- Cd3SiO in Pm-3m: PBE crystal density 6.470 g cm⁻³, mean NN distance 2.495 Å, lattice constant a 4.608 Å, mean bond length between the Cd site and its 2 nearest neighbours 2.304 Å
- TiAlRu2 in P4/mmm: PBEsol crystal density 8.418 g cm⁻³, mean NN distance 2.604 Å, lattice constant a 3.019 Å, c-axis lattice parameter 5.995 Å, mean bond length between the Al site and its 14 nearest neighbours 2.776 Å
- Al4P2AsSb in Pmm2: PBEsol crystal density 3.301 g cm⁻³, mean NN distance 2.434 Å, lattice constant a 4.024 Å, length of lattice vector b 8.061 Å, c-axis lattice parameter 5.685 Å, mean bond length between the Al site and its 4 nearest neighbours 2.468 Å
- As2Te2S in R3m: PBE+D3(BJ) crystal density 6.034 g cm⁻³, mean NN distance 2.730 Å, lattice constant a 3.919 Å, c-axis lattice parameter 27.12 Å, average distance from the As site to the atoms in its nearest-neighbour shell 2.808 Å
- hexagonal Mn₃Fe₃Si₂ in P6̄m2: PBEsol crystal density 7.442 g cm⁻³, mean NN distance 2.467 Å, lattice constant a 4.970 Å, c-axis lattice parameter 4.052 Å, mean bond length between the Si site and its 12 nearest neighbours 2.487 Å
- monoclinic RbK₅Br₆ in C2/m: PBEsol crystal density 2.943 g cm⁻³, mean NN distance 3.256 Å, lattice constant a 8.071 Å, length of lattice vector b 13.98 Å, c-axis lattice parameter 8.069 Å, β angle of the conventional unit cell 109.5 deg
- trigonal HgZnNCl in P3m1: PBE+D3(BJ) crystal density 6.190 g cm⁻³, mean NN distance 2.140 Å, lattice constant a 3.810 Å, c-axis lattice parameter 6.731 Å, mean bond length between the Hg site and its 3 nearest neighbours 2.231 Å
- tetragonal Mg₄As₂S in P4/mmm: PBEsol crystal density 3.064 g cm⁻³, mean NN distance 2.634 Å, lattice constant a 5.367 Å, c-axis lattice parameter 5.251 Å, mean bond length between the S site and its 6 nearest neighbours 2.664 Å
- rhombohedral BaSrNI in R3m: PBEsol crystal density 5.328 g cm⁻³, mean NN distance 2.881 Å, lattice constant a 4.054 Å, c-axis lattice parameter 24.03 Å, mean bond length between the I site and its 6 nearest neighbours 3.512 Å
- HfWN2 in P-3m1: r2SCAN crystal density 14.92 g cm⁻³, mean NN distance 2.223 Å, lattice constant a 2.928 Å, c-axis lattice parameter 5.851 Å, mean bond length between the W site and its 6 nearest neighbours 2.211 Å
- cubic VCr₂Sn in Fm3̄m: PBEsol (remark: doubtful) crystal density 8.024 g cm⁻³, mean NN distance 2.640 Å, lattice constant a 6.096 Å, mean bond length between the Cr site and its 8 nearest neighbours 2.640 Å
- orthorhombic Ga₂NP in Amm2: PBE+D3(BJ) crystal density 4.689 g cm⁻³, mean NN distance 1.965 Å, lattice constant a 3.663 Å, length of lattice vector b 5.840 Å, c-axis lattice parameter 6.106 Å, average distance from the Ga site to the atoms in its nearest-neighbour shell 1.914 Å
- monoclinic PtPdSe₄ in P2/m: rev-vdW-DF2 crystal density 8.448 g cm⁻³, mean NN distance 2.531 Å, lattice constant a 4.888 Å, length of lattice vector b 3.783 Å, c-axis lattice parameter 6.563 Å, β angle of the conventional unit cell 90.24 deg
- LiBiSe2 in P4mm: PBE crystal density 6.025 g cm⁻³, mean NN distance 2.693 Å, lattice constant a 4.134 Å, c-axis lattice parameter 6.029 Å, mean bond length between the Bi site and its 3 nearest neighbours 2.854 Å
- hexagonal Ta₂CP in P6₃/mmc: r2SCAN crystal density 12.44 g cm⁻³, mean NN distance 2.307 Å, lattice constant a 3.300 Å, c-axis lattice parameter 11.47 Å, mean bond length between the Ta site and its 3 nearest neighbours 2.218 Å
- tetragonal In₆AlN₇ in I4̄m2: LDA crystal density 6.738 g cm⁻³, mean NN distance 2.091 Å, lattice constant a 3.433 Å, c-axis lattice parameter 34.05 Å, mean bond length between the N site and its 4 nearest neighbours 2.106 Å
- CaF2-type chromium(IV) oxide: PBEsol crystal density 5.534 g cm⁻³, mean NN distance 2.015 Å, lattice constant a 4.654 Å, mean bond length between the Cr site and its 8 nearest neighbours 2.015 Å; vs lab value: CrO2 (P42/mnm): density = 4.9 g/cm³
- trigonal PbSi₂ in P3m1: PBEsol crystal density 5.750 g cm⁻³, mean NN distance 2.503 Å, lattice constant a 3.880 Å, c-axis lattice parameter 23.34 Å, mean bond length between the Pb site and its 4 nearest neighbours 3.026 Å
- monoclinic TiSi₃O₈ in C2/m: PBE crystal density 4.147 g cm⁻³, mean NN distance 1.799 Å, lattice constant a 8.632 Å, length of lattice vector b 5.560 Å, c-axis lattice parameter 4.340 Å, β angle of the conventional unit cell 90.84 deg
- rhombohedral HSbTe₃ in R3̄: PBEsol crystal density 6.708 g cm⁻³, mean NN distance 2.391 Å, lattice constant a 7.318 Å, c-axis lattice parameter 16.19 Å, mean bond length between the Sb site and its 6 nearest neighbours 3.064 Å
- trigonal InB₂P₃ in P3m1: PBE crystal density 3.914 g cm⁻³, mean NN distance 2.061 Å, lattice constant a 3.156 Å, c-axis lattice parameter 11.28 Å, mean bond length between the In site and its 4 nearest neighbours 3.043 Å
- trigonal Y₂InN₃ in P3̄m1: PBE crystal density 6.550 g cm⁻³, mean NN distance 2.410 Å, lattice constant a 3.453 Å, c-axis lattice parameter 8.217 Å, mean bond length between the Y site and its 6 nearest neighbours 2.426 Å
- SnGeS4 in P-3m1: rev-vdW-DF2 crystal density 4.138 g cm⁻³, mean NN distance 2.515 Å, lattice constant a 3.562 Å, c-axis lattice parameter 11.67 Å, mean bond length between the S site and its 3 nearest neighbours 2.515 Å
- orthorhombic Zr₂CuAuIn in Cmmm: PBEsol crystal density 9.860 g cm⁻³, mean NN distance 2.690 Å, lattice constant a 10.30 Å, length of lattice vector b 10.52 Å, c-axis lattice parameter 3.469 Å, mean bond length between the Cu site and its 9 nearest neighbours 2.732 Å
- rhombohedral aluminium antimonide in R3̄m: r2SCAN crystal density 5.468 g cm⁻³; vs lab value: AlSb (F-43m): density = 4.26 g/cm³ (300 K)
- Ruddlesden-Popper Sr2TiO4 in I4/mmm: PBEsol crystal density 5.093 g cm⁻³, mean NN distance 2.096 Å, lattice constant a 3.872 Å, c-axis lattice parameter 12.49 Å, mean bond length between the Ti site and its 6 nearest neighbours 1.951 Å; vs lab value: density = 4.7 g/cm³, a = 3.88, c = 12.6 Å (K2NiF4 type, X-ray diffraction)
- rhombohedral potassium niobium oxide in R3̄: PBEsol crystal density 3.983 g cm⁻³, mean NN distance 2.055 Å, lattice constant a 5.438 Å, c-axis lattice parameter 17.58 Å, closest interatomic contact involving niobium 1.910 Å; vs lab value: KNbO3 (perovskite type): density = 4.62 g/cm³ (X-ray cell volume)
- B2 MgAu in Pm3̄m: PBEsol crystal density 10.65 g cm⁻³, mean NN distance 2.820 Å, lattice constant a 3.256 Å, mean bond length between the Au site and its 8 nearest neighbours 2.820 Å; vs lab value: a = 3.26 Å (CsCl type)
- orthorhombic cadmium metastannate: r2SCAN crystal density 7.590 g cm⁻³, mean NN distance 2.106 Å, lattice constant a 5.616 Å, length of lattice vector b 7.922 Å, c-axis lattice parameter 5.491 Å, closest interatomic contact involving tin 2.059 Å; vs lab value: density = 7.615 g/cm³ (perovskite type, X-ray cell volume), a = 7.8 Å (distorted perovskite, pseudocubic cell, on the paper's own axes)
- hexagonal HfMoN₂ in P6̄m2: PBE crystal density 11.55 g cm⁻³, mean NN distance 2.203 Å, lattice constant a 3.006 Å, c-axis lattice parameter 5.557 Å, mean bond length between the Mo site and its 6 nearest neighbours 2.183 Å
- bridgmanite (MgSiO3) in Pnma: LDA crystal density 4.169 g cm⁻³, mean NN distance 1.826 Å, lattice constant a 4.909 Å, length of lattice vector b 6.863 Å, c-axis lattice parameter 4.748 Å, closest interatomic contact involving magnesium 2.001 Å; vs lab value: density = 4.1 g/cm³ (bridgmanite, GdFeO3-type perovskite), a = 4.931, b = 6.899, c = 4.778 Å (diffraction, on the paper's own axes)
- spinel MgRh₂O₄: PBEsol crystal density 6.302 g cm⁻³, mean NN distance 2.018 Å, lattice constant a 8.527 Å, mean bond length between the Rh site and its 6 nearest neighbours 2.043 Å; vs lab value: a = 8.5 Å (spinel, polycrystal)